Within r2SCAN+D3(BJ), ordered VSe0.25S1.75 (space group R3m, No. 160) is found to have a DOS near E_F (about ±0.4 eV) of 0.459 states/eV per atom, a degree of spin polarisation around E_F of 63.90 %, a highest Γ-point phonon frequency of the simulation cell of 408.1 1/cm, a maximum spin magnetic moment on a single atom of 1.091 μ_B and an excess enthalpy over a mechanical mixture of R-3m VSe2 and R-3m VS2 of -3.286 meV per atom.
Bi2OS2 (space group P4/nmm, No. 129) (+3% biaxial strain in the (001) plane) was studied in DSH+SOC, where its calculated band-gap energy equals 0.72 eV. Experimentally, unstrained Bi2OS2 (tetragonal layered, CeOBiS2 type, P4/nmm) has a band gap of 0.99 eV (powder, diffuse reflectance).
AlBN2 (space group Pmn21) (at 4 GPa) was studied in r2SCAN meta-GGA, where its mean atomic volume equals 7.9 A^3/atom.
Zn3CaSeTe3 (space group R3m, No. 160) was studied in r2SCAN+D4, where its mean clamped-ion dielectric constant equals 6.539 and its mean long-wavelength refractive index equals 2.557.
Within SevenNet-l3i5 (machine-learned potential), CrY2N (space group R-3m, No. 166) (-1.5% biaxial strain in the (0001) plane) (remark: without LO-TO splitting) is found to have a top zone-centre optical mode of 282 1/cm.
Sb2SnSe5 (space group P1) (-0.8% biaxial strain in the (001) plane) was studied in r2SCAN+D3(BJ), where its cell length a equals 6.492 Å, its cell length b equals 6.792 Å, its c lattice constant equals 7.027 Å, its calculated density equals 4.754 g/cc, its nearest-neighbor distance averaged over all atoms equals 2.559 Å and its shortest bond length from Sn to its first coordination sphere equals 2.541 Å.
L11 CuPt (space group R-3m, No. 166) (at 3 GPa) was studied in HSE06 hybrid DFT, where its wavenumber of the lowest-lying optical phonon at the Brillouin zone centre (negative if imaginary) equals 108.8 1/cm.
K2TiH6 (space group P-62m) (on the lattice of K2HfH6) was studied in HLE16, where its mean clamped-ion dielectric constant equals 3.966, its mean long-wavelength refractive index equals 1.991 and its refractive index difference n_e − n_o equals 0.604.